r2SCAN predicts that MgNaAsO4 (I-4) (P = 20 GPa) (remark: without LO-TO splitting) has a highest Γ-point phonon frequency of 901 1/cm.
PBEsol gives InZnTiHf (P4mm) (remark: doubtful) a c-axis unscreened plasma energy of 2.284 eV.
PBEsol gives ScInRb2S4 (P2/m) a volume of 24 A^3/atom.
HSE06 gives orthorhombic PtSi (Pnma) (+2.25% shear strain between [010] and [100]) (remark: without LO-TO splitting) a highest Γ-point phonon frequency of 418 1/cm.
PBEsol gives Ga4AsN3 (P-43m) (remark: metallic, and in good metals electrons carry most of the heat; the lattice part leaves out scattering by electrons, so may be too high) a lattice thermal conductivity (κ_xx + κ_yy + κ_zz)/3 at 300 K of 29.16 W m-1 K-1 and a directionally averaged lattice thermal conductivity at 300 K without isotope scattering of 29.91 W m-1 K-1.
LDA predicts that Cd2SiS4 (I-42m) (uniaxial strain ε = +3% along [100]) has a volume of 23 A^3/atom.
PBEsol predicts that Ge2Si (Imm2) (uniaxial strain ε = -1.5% along [001]) has a longest Ge bond length in the first coordination shell of 2.449 Å and an average Poisson strain of 0.427 %.
r2SCAN gives PdV5 (P4/mmm) a D(E) averaged from about 0.2 eV below to about 0.2 eV above E_F of 1.009 states/eV per atom, a G_H of 33.99 GPa, a Young's modulus (Voigt–Reuss–Hill average) of 96.47 GPa, a second-order elastic constant C11 of 285.2 GPa, a second-order elastic constant C12 of 165.1 GPa and a second-order elastic constant C13 of 147.9 GPa.
MEAM (force field) gives 6H-SiC (P63mc) (+2.4% biaxial strain in the (0001) plane) an energy relative to the unstrained structure of 20.84 meV per atom and an average in-plane stress (σ_xx + σ_yy)/2 (tensile > 0) of 12.96 GPa.
r2SCAN+D3(BJ)-ATM predicts that Zn4CuAg (C2/m) has a volume of 14 A^3/atom.
r2SCAN+rVV10 gives MnCd4Se2Te3 (Imm2) (remark: not the ground state) a magnetic moment of 0.5 μB/atom.
PBEsol predicts that B1 HfC has a D(E) averaged from about 0.2 eV below to about 0.2 eV above E_F of 0.144 states/eV per atom, a direction-averaged ω_p of 3.549 eV and an orientation-averaged ρλ product of 27.08 10⁻¹⁶ Ω m².
PBEsol predicts that NiRuW2 (I4/mmm) (using the W2RuPt cell parameters) has a D(E) averaged from about 0.2 eV below to about 0.2 eV above E_F of 0.531 states/eV per atom, an average v_F of 5.774 10⁵ m/s, a maximum spin magnetic moment on a single atom of 0.000 Bohr magnetons, a direction-averaged ω_p of 5.908 eV, a ħω_p,ab of 6.162 eV and a c-axis unscreened plasma energy of 5.363 eV.
PET-OMAD-S (machine-learned potential) gives Sr4BiAs (Cmcm) a G_H of 20.20 GPa, a Young's modulus (Voigt–Reuss–Hill average) of 48.84 GPa, a Poisson's ratio from the Hill-averaged bulk and shear moduli of 0.209, a longitudinal sound velocity v_l (polycrystalline) of 3.298 km/s, a transverse elastic wave velocity in the polycrystal of 2.001 km/s and a θ_D from the mean sound velocity of 201.7 K.
GAM gives Ag2CaGe2 (Fmmm) a volume of 22 A^3/atom. In the lab, Ag2CaGe2 (I4/mmm) shows a volume of 20.49 Å³/atom (diffraction).
TM predicts that Be2CaPAs (I4mm) has a formation energy of -0.6 eV atom⁻¹.